## C15 LaIr₂
DFT-PBEsol results
remark: doubtful
λep: 0.259

## layered alpha-LiAlO₂, biaxially strained by -0.8% in the (112̄0) plane
rigid-ion Morse (force field) results
atomic volume: 8 A^3/atom
expt.: unstrained LiAlO2 (P41212): volume = 10.43 Å³/atom (345 K, diffraction)

## L12 Ag₃In, at 5 GPa
rev-vdW-DF2 results
remark: doubtful
electronic density of states near the Fermi level (within about 0.2 eV): 0.279 states/eV per atom

## Si-I
DFT-PBEsol results
remark: without LO-TO splitting
highest optical phonon frequency at Γ: 508 cm⁻¹
expt.: highest zone-centre phonon = 521 cm⁻¹ (diamond, Raman scattering)

## ScAg2In (Fm-3m)
PET-OMAD-S (machine-learned potential) results
atomic volume: 19 A^3/atom
expt.: volume = 18.97 Å³/atom (diffraction)

## rhombohedral Al4C3 (R-3m), +1.5% uniaxial strain along [0001]
DFT-PBEsol results
E_strain: 2.759 meV/atom
uniaxial normal stress (compression negative): 5.193 GPa

## cubic BAs (No. 216)
DFT-PBE results
remark: doubtful
electron effective mass m*: 0.29 m_0

## rock-salt NaCl, at 6 GPa
DFT-PBE results
electron effective mass m*: 0.39 m_0

## CaF2-type NiSi₂, at 6 GPa
DFT-PBE results
atomic volume: 13 A^3/atom
expt.: NiSi2 (Fm-3m) at ambient pressure: volume = 13.17 Å³/atom (diffraction)

## CdGeN₂ (No. 166)
DFT-PBEsol results
bulk modulus K: 189 GPa

## HfWMoC2 (R3m)
optB88-vdW results
remark: doubtful: it includes the strain energy of another functional's geometry
ΔEf: -0.2 eV per atom

## B2 TaMo
DFT-PBE results
remark: doubtful
mean carrier speed at the Fermi energy: 7.485 10⁵ m/s

## zinc-blende InP (No. 216), biaxially strained by -1.5% in the (001) plane
DFT-PBEsol results
ρ: 4.832 g cm⁻³
avg. NN distance rNN: 2.535 Å
distance from indium to the closest atom in its first coordination shell: 2.535 Å
maximum first-shell bond length around indium: 2.535 Å
out-of-plane strain normal to (001): 1.652 %
expt.: unstrained InP (F-43m): density = 4.787 g/cm³ (300 K)

## WHfC₂ (No. 187)
DFT-r2SCAN results
basal-plane ρλ: 10.94 10⁻¹⁶ Ω m²
ρλ figure of merit for c-axis transport: 16.23 10⁻¹⁶ Ω m²

## Mg2TiSiO6 (R3)
DFT (LDA) results
isotropic shear modulus μ (Hill approximation): 107.8 GPa
VRH Young's modulus: 273.7 GPa
highest Γ-point phonon frequency of the simulation cell: 735.9 cm⁻¹
mixing enthalpy with respect to R3̄ MgTiO₃ and R3̄ MgSiO₃: 28.66 meV/atom
Poisson's ratio νH in the Hill approximation: 0.270
polycrystalline P-wave velocity: 9.279 km/s

## cubic VC
vdW-DF-cx results
electronic density of states near the Fermi level (within about 0.2 eV): 0.550 states/eV per atom
mean carrier speed at the Fermi energy: 4.779 10⁵ m/s